We ran r²SCAN+D4 on As₃F₁₃ (space group #1) and found that its crystal density is 3.36 g/cc and its signed distance to the hull of all other phases (positive above) is 8 meV/atom.

When NiF3 (space group I41/a) is calculated with r²SCAN+U, the crystal density is 3.20 g/cc and the signed distance to the hull of all other phases (positive above) is 31 meV/atom.

We ran DFT-HSE06 on Zr₃N₃SeCl (space group #166) and found that its calculated energy band gap is 1.50 eV.

We ran DFT-r2SCAN on PdErB₄ (space group #51) and found that its formation enthalpy is -0.57 eV/atom.

When AuAgSe (space group #70) is calculated with DFT-HSE06, the calculated energy band gap is 0.26 eV.

When Gd2Sc2OsCl4 (space group Cc) is calculated with DFT-r2SCAN, the maximum magnetic moment on an individual atom is 7.07 Bohr magnetons, the μ_0M is 0.00 T and the magnetic energy difference ΔE = E_other − E_FM (lowest-energy other order) is -7 meV per magnetic atom.

We ran DFT-PBE on AuLiI₄ (space group #14) and found that its calculated energy band gap is 0.70 eV.

When Cs₂MoO₆Se (space group #62) is calculated with r²SCAN+U, the net magnetic moment μ is 0.00 Bohr magnetons per atom.

We ran DFT-HSE06 on Sr₉P₅N₁₂ (space group #2) and found that its calculated min. direct gap is 2.36 eV, its crystal density is 4.53 g/cc and its signed distance to the hull of all other phases (positive above) is 29 meV/atom.

We ran DFT-PBE on Fe₂F₇ (space group #74) and found that its mean atomic volume is 16.0 Å3/atom.

We ran r²SCAN+rVV10 on Eu4BrCl6F (space group Pmn21) and found that its maximum magnetic moment on an individual atom is 6.82 Bohr magnetons, its μ_0M is 1.16 T and its magnetic energy difference ΔE = E_other − E_FM (lowest-energy other order) is 2 meV per magnetic atom.

We ran PBEsol+DMFT at 600 K with a fixed double counting on Sc2FeSi2 (space group C2/m) (double counting: fixed, kelvin: 600) and found that its magnetic-ion contribution to the states at the poorer edge of the DMFT gap (0 if there is no gap or a wide band sets it) is 0.0 % and its mean persistent Fe moment (DMFT) is 0.4 Bohr magnetons.

We ran DFT-r2SCAN on MnVP (space group #62) and found that its net magnetic moment μ is 0.00 Bohr magnetons per atom.

We ran DFT-HSE06 on ErLiS₂ (space group #166) (remark: 4f levels left out) and found that its calculated energy band gap is 2.78 eV.

We ran r²SCAN+U on Fe₂OF₃ (space group #12) and found that its crystal density is 4.40 g/cc and its signed distance to the hull of all other phases (positive above) is 30 meV/atom.

We ran DFT-PBE on TlHgLa (space group #186) and found that its crystal density is 10.36 g/cc, its signed distance to the hull of all other phases (positive above) is -12 meV/atom, its crystal binding energy relative to isolated atoms is 2.60 eV/atom and its total DOS at the Fermi energy is 0.09 per eV per atom.

In the lab, TaAlCaO5 (P21/c) shows a volume of 12.47 Å³/atom (170 K, diffraction). We ran DFT-HSE06 on titanite-type TaAlCaO₅ and found that its mean atomic volume is 12.7 Å3/atom.

When CsNbBr3 (space group P-6m2) is calculated with r²SCAN+rVV10, the crystal density is 4.94 g/cc.

We ran HSEsol on K2LiInAs2 (space group Ibam) and found that its net magnetic moment μ is 0.00 Bohr magnetons per atom.

We ran DFT-r2SCAN on Sn₂NaSb₂ (space group #164) and found that its formation enthalpy is -0.13 eV/atom.

We ran r²SCAN+rVV10 on IrTe₂Br (space group #51) and found that its crystal density is 7.41 g/cc, its signed distance to the hull of all other phases (positive above) is 85 meV/atom and its crystal binding energy relative to isolated atoms is 3.79 eV/atom.

When MnNa₄OF₄ (space group #8) is calculated with r²SCAN+U, the crystal density is 3.29 g/cc and the signed distance to the hull of all other phases (positive above) is 37 meV/atom.

We ran r²SCAN+U on MnCu₃O₄ (space group #12) and found that its crystal density is 5.75 g/cc and its signed distance to the hull of all other phases (positive above) is 24 meV/atom.

We ran DFT-r2SCAN on Fe3Co2Ga (space group P-3m1) and found that its mean atomic volume is 11.6 Å3/atom.